thallium scandium sulfide TlSc4S3 [P63/mmc]
functional: r2SCAN
cell volume per atom: 19 Å³ per atom

intermetallic MnCo [P4/mmm]
functional: revTPSS
cell volume per atom: 11 Å³ per atom

Heusler Rh2MnSn
functional: r2SCAN
cell volume per atom: 15 Å³ per atom
expt.: volume 15.20 Å³/atom (diffraction)

cadmium chromium telluride CdCr2Te4 [Fd-3m]
functional: r2SCAN
cell volume per atom: 28 Å³ per atom

manganese zinc germanide MnZnGe [Cmcm]
functional: r2SCAN
cell volume per atom: 15 Å³ per atom

lithium barium cerium oxide Li2Ba2CeO5 [C2/m]
functional: HSE06
cell volume per atom: 15 Å³ per atom

defect chalcopyrite cadmium indium telluride
functional: HSEsol
cell volume per atom: 35 Å³ per atom
expt.: volume 34.10 Å³/atom (diffraction)

intermetallic Fe3Sn7 [Im-3m]
functional: r2SCAN
cell volume per atom: 21 Å³ per atom